Q: What does HSE06 give for YTiNbO6 (P21/c)?
A: The calculated min. direct gap is 4.72 eV.

Q: What does r2SCAN, for the best-conducting or the mean polarisation give for Nb2PtAl (Fm-3m)?
A: The lowest plasmon energy for the electric field along the most conductive direction or averaged over directions is 18.38 eV.

Task: estimate the r2SCAN result for Pr$_{2}$ONI (I$\bar{4}$m2, No. 119).
Answer: ρ 5.97 g/cm^3 and E$_{compound}$ − E$_{competing}$ phases 54 meV per atom

Q: What does r2SCAN+U give for KCoO2 (I-42d)?
A: The magnetic moment per atom is 0.00 μB per atom.

Q: What does r2SCAN give for zavaritskite (BiOF)?
A: The average volume per atom is 14.5 Å^3/atom.
Experiment gives it a volume of 14.57 Å³/atom (diffraction).

Q: What does HSE06 give for FeSb2 (Pnnm)?
A: The calculated E$_{gap}$ is 0.00 eV.
Measurements on it find a band gap of 0.03 eV (single crystal, thermally activated resistivity).

Q: What does r2SCAN give for KNaSO4 (P3)?
A: The magnetic moment per atom is 0.00 μB per atom.

Q: What does r2SCAN+D3 give for SiO$_{2}$ (I4/mcm, No. 140)?
A: The ρ is 2.68 g/cm^3 and the E$_{compound}$ − E$_{competing}$ phases is 447 meV per atom.
When SiO2 (amorphous, fused quartz glass) is measured, the density is 2.2 g/cm³ (293 K).